ordered Zn0.8Hg0.2O (space group I4/m); OFR2; density of states within about 0.2 eV of the Fermi level: 0.098 states/eV per atom
As4SiS8 (space group F-43m), under 1 GPa; r²SCAN (remark: without LO-TO splitting); top optical phonon: 479 cm-1
ordered MgSe0.4Te0.6 (space group I-4m2), +0.8% [001] uniaxial strain; LDA; theoretical band gap: 1.9 eV
MgV2Rh3 (space group P4/mmm), same cell size and shape as MgTi2Rh3; HSE; theoretical band gap: 0.0 eV
HgPbS (space group Pmn2_1); GGA-PBEsol; density: 8.486 g/cm³; mean distance to the nearest neighbour: 2.782 Å; lattice constant a: 4.078 Å; lattice constant b: 7.303 Å; lattice constant c: 5.781 Å; mean distance from the Pb site to its 3 nearest neighbours: 2.795 Å
ScAu2Zn (space group P4/mmm); r²SCAN; volume: 17 Å³/atom
MgTiPd2 (space group Fm-3m); rVV10; lowest optical phonon at the zone centre (negative if imaginary): 102.2 cm⁻¹
Sb2Se2Te (space group R3m); r²SCAN+D3(BJ) (remark: without LO-TO splitting); top optical phonon: 196 cm-1
ordered Cd0.25Zn0.75Se (space group P-4m2), biaxially strained by +1.5% in the (110) plane, cell otherwise fixed; HSE; theoretical smallest direct gap: 1.861 eV; energy relative to the unstrained cell: 4.301 meV/atom; mean in-plane stress, positive in tension: 1.813 GPa; vs observed: Cd0.25Zn0.75Se (alloy, F-43m): band gap 2.46 eV (film, 15 K, photoluminescence)
In6BiSb2Te2Se (space group C2/m); TPSS (remark: doubtful: it includes the strain energy of another functional's geometry); energy of formation: -0.2 eV/atom
η-AuSn4 (space group Ccce), +0.8% [100] uniaxial strain; MVS; theoretical band gap: 0.0 eV
Sr2Ru2NiIrAs4 (space group C222), biaxially strained by -3.6% in the (010) plane, cell otherwise fixed; PET-OMat-S (machine-learned potential) (remark: without LO-TO splitting); top optical phonon: 296 cm-1
Fe2Pd3Cu (space group P4/mmm), same cell size and shape as Fe2Pd3Au; WC; net moment: 1.2 μB/atom
YCoBN (space group P4/nmm); MACE-MPA-0 (machine-learned potential) (remark: without LO-TO splitting); top optical phonon: 844 cm-1
CaAl2Te4 (space group P4/nbm); r²SCAN; volume: 32 Å³/atom
Cs4BeAs2 (space group R-3m); GGA-PBEsol (remark: without LO-TO splitting); top optical phonon: 768 cm-1
Nb3AlC2N2 (space group P3m1); HSE; theoretical band gap: 0.0 eV
Ti3N4 (space group Pnma); GGA-PBEsol; lowest optical phonon at the zone centre (negative if imaginary): 37.91 cm⁻¹
Ti2RhPtGa2 (space group P-6m2), +2.4% biaxial strain in the (0001) plane, other dimensions held; GGA-PBEsol; theoretical band gap: 0.0 eV
InGa3P3As (space group P3m1); HSE; theoretical band gap: 1.5 eV
Na2HgSe2 (space group I4/mmm), biaxially strained by +1.6% in the (001) plane, cell otherwise fixed; GGA-PBEsol; mean electronic relative permittivity: 4.555; long-wavelength refractive index (mean over directions): 2.134
ordered Ba0.5Sr1.5MgP2 (space group Cm); MACE-MPA-0 (machine-learned potential); volume: 28 Å³/atom
AgAlGeO4 (space group I-4); PET-OMAD-S (machine-learned potential); bulk modulus: 76 GPa
Ti6InGe (space group P-6m2); GGA-PBEsol; bulk modulus: 127 GPa
AgAlO2 (space group P6_3/mmc); r²SCAN; lowest optical phonon at the zone centre (negative if imaginary): 47.63 cm⁻¹; mean lattice thermal conductivity at 300 K: 43.40 W/(m K); lattice thermal conductivity across the c axis at 300 K: 46.63 W/(m K); lattice thermal conductivity along the c axis at 300 K: 36.95 W/(m K); mean lattice thermal conductivity at 300 K with a single isotope of each element: 43.98 W/(m K)
ordered Hf0.5Zr1.5CN (space group Pmmm), same cell size and shape as HfTi3C2N2; GGA-PBEsol; theoretical band gap: 0.0 eV
Pb3Sn2SeTe4 (space group R-3m), biaxially strained by +1.6% in the (11-20) plane, cell otherwise fixed; r²SCAN; energy relative to the unstrained cell: 5.337 meV/atom; mean in-plane stress, positive in tension: 1.570 GPa
Ca2MgTe2S (space group Immm); BEEF-vdW; transverse speed of sound in a polycrystal: 2.647 km/s; elastic Debye temperature: 285.8 K
Cu2Al2SeS3 (space group C2); GGA-PBEsol; mean electron mass: 0.19 m_e
ordered MgSiP1.5As0.5 (space group C2); r²SCAN; mean electron mass: 0.35 m_e
HfZr2S4Se2 (space group P-3m1); HSE06+D3(BJ); lowest optical phonon at the zone centre (negative if imaginary): 25.93 cm⁻¹
K2HfCl4Br2 (space group I4/m), same cell size and shape as Rb2HfCl4Br2; HSE; theoretical band gap: 5.0 eV